First-principles data

| Formula | Space group | Case | experiment | Functional | Remark | Result |
|---|---|---|---|---|---|---|
| rock-salt tin antimonide | No. 225 | - | volume = 28.79 Å³/atom (diffraction) | DFT (PBEsol) | - | volume 28.2 Å^3/atom |
| ZnO | P42/mnm | - | ZnO (P63mc): volume = 11.80 Å³/atom (diffraction) | BLYP | - | volume 13.2 Å^3/atom |
| CuPt-ordered In2PAs | No. 160 | -1.5% biaxial strain in the (0001) plane | - | PW91 | - | calculated bandgap energy 0.00 eV |
| PdIn | No. 221 | - | - | DFT (PBE) | - | average DOS within approximately ±0.2 eV of the Fermi level 0.383 states/eV per atom; mean Fermi speed 9.518 10⁵ m/s |
| AgSr2CBr | No. 123 | - | - | DFT (PBEsol) | - | average DOS within approximately ±0.2 eV of the Fermi level 0.304 states/eV per atom |
| brizziite (sodium antimonate) | - | - | volume = 12.92 Å³/atom (diffraction) | DFT (PBE) | - | volume 13.7 Å^3/atom |
| NbW2Mo3 | No. 35 | -1.5% biaxial strain in the (010) plane | - | revPBE | - | average DOS within approximately ±0.2 eV of the Fermi level 0.489 states/eV per atom |
| hexagonal titanium diboride | - | - | bulk modulus = 256 GPa (hexagonal, from single-crystal elastic constants) | r2SCAN meta-GGA | - | incompressibility 261 GPa |
| CdZnTe2 | No. 160 | -2% biaxial strain in the (0001) plane | - | DFT-LDA | without LO-TO splitting | ω_max(Γ) 187 cm⁻¹ |
| GeSi3O8 | No. 12 | on the lattice of SnSi3O8 | - | DFT (PBE) | - | harmonic average of the effective mass of holes over crystal directions 1.358 mₑ |
| BaCaTi2O6 | No. 44 | - | - | WC | - | calculated bandgap energy 2.48 eV |
| orthorhombic sodium hydroxide | - | +3% biaxial strain in the (001) plane | unstrained NaOH (P21/m): volume = 10.98 Å³/atom (diffraction) | PET-OMat-S (machine-learned potential) | - | volume 11.9 Å^3/atom |
| lithium indium oxide (LiInO2) | No. 166 | - | LiInO2 (I41/amd): optical gap = 4.0 eV (from a Tauc plot, at an unstated temperature, by diffuse reflectance, on a powder) | HSE06@PBE | - | calculated bandgap energy 3.66 eV |
| rutile-type chromium dioxide | - | - | net moment = 0.667 μB/atom (roughly, at 10 K, by magnetometry, on a powder) | HSE06 hybrid DFT | not the ground state | magnetic moment 0.00 Bohr magnetons per atom |
| AuAg3In | R3m | - | - | PET-OMAD-S (machine-learned potential) | without LO-TO splitting | ω_max(Γ) 172 cm⁻¹ |
| Cu3Al5 | No. 6 | -3.6% biaxial strain in the (001) plane | - | DFT (PBE) | - | a 4.415 angstrom; b-axis lattice constant 2.693 angstrom; cell parameter along the c axis 9.754 angstrom; calculated density 4.777 g/cm³; mean nearest-neighbour (NN) spacing 2.589 angstrom; shortest Al–neighbor distance in the first coordination shell 2.582 angstrom |